CoPt2Ni3 (space group Cm, monoclinic); GGA-PBEsol; ΔE_f: 0.0 eV atom⁻¹
ordered PdNiSn0.5Ge0.5 (space group P-1, triclinic); BEEF-vdW (remark: doubtful: it includes the strain energy of another functional's geometry); ΔE_f: -0.3 eV atom⁻¹
Pb4CdTe2S3 (space group Immm, orthorhombic); GGA-PBEsol; ΔE_f: -0.4 eV atom⁻¹
Ta2WGe6 (space group C222, orthorhombic); rev-vdW-DF2 (remark: doubtful: it includes the strain energy of another functional's geometry); ΔE_f: 0.0 eV atom⁻¹
ZrPd3 (space group I4/mmm); GGA-PBEsol; ΔE_f: -0.8 eV atom⁻¹; vs experimental value: ZrPd3 (P63/mmc): formation enthalpy -338 kJ/mol
Y3Sc3C2 (space group C2); r²SCAN; ΔE_f: -0.3 eV atom⁻¹
Au6Mg5Cu3 (space group Amm2, orthorhombic); optB88-vdW (remark: doubtful: it includes the strain energy of another functional's geometry); ΔE_f: -0.3 eV atom⁻¹
ordered CdSe0.5Te0.5 (space group Pmn2_1, orthorhombic); r2SCAN+rVV10 (remark: doubtful: it includes the strain energy of another functional's geometry); ΔE_f: -0.6 eV atom⁻¹